Calculated properties

Compound, Space group, System, Theory, Remark, Result, experiment
Au2BaGaGe, I-4m2, -0.75% biaxial strain parallel to (110), HSE06 hybrid DFT, -, V/N 23.2 A^3/atom, -
Al2MgO4 spinel, Fd-3m, -, MACE-MPA-0 (machine-learned potential), -, V/N 9.7 A^3/atom, volume 9.42 Å³/atom (diffraction)
Ni2Pt7, P-31m, +2.4% biaxial strain parallel to (11-20), EV93, -, D(E) averaged from about 0.2 eV below to about 0.2 eV above EF 1.429 states/eV per atom; spin polarisation near the Fermi level -47.50 %; largest on-site spin moment 1.013 μ_B, -
AsB2P, P-4m2, -, DFT-LDA, without LO-TO splitting, ω_max(Γ) 768 cm^-1, -
L10 AuCu, P4/mmm, -, r2SCAN meta-GGA, "doubtful: the k-mesh, or the interpolation on it, may be too coarse", unit-cell parameter a 2.808 Å; unit-cell edge length c 3.688 Å; largest Cu–ligand distance in the first coordination shell 2.808 Å, "a = 2.8, c = 3.67 Å (X-ray diffraction)"
HfO4Sn, Cmmm, under 2.5 GPa pressure, r2SCAN meta-GGA, -, lowest zone-center optical phonon frequency (negative if imaginary) 119.8 cm^-1; directionally averaged lattice thermal conductivity κL at 300 K 35.81 W/(m K); isotropic average of the lattice thermal conductivity tensor at 300 K in the absence of isotopic disorder 36.54 W/(m K), -
AlIn2N4Y, I-4, -, AM05, -, calculated band gap 1.27 eV, -
AsLi2PSr2, P-6m2, -, r2SCAN meta-GGA, -, E_form -1.19 eV atom⁻¹, -
CoNbSi2Ti, I-4m2, under 2.5 GPa pressure, DFT-LDA, -, D(E) averaged from about 0.2 eV below to about 0.2 eV above EF 1.062 states/eV per atom; spin polarisation near the Fermi level 6.63 %; largest on-site spin moment 0.857 μ_B, -
ZrWCoSi2, I-4m2, +1.5% biaxial strain in the (110) plane, r2SCAN meta-GGA, -, (110) out-of-plane strain -0.974 %, -
Bi2CaS4, R-3m, -, rVV10, -, C13 24.60 GPa; C33 48.60 GPa; C44 23.13 GPa; Poisson's ratio (Hill) 0.253, -
ordered InP0.75As0.25, P3m1, -, vdW-DF3-opt2, -, E_form -0.18 eV atom⁻¹, -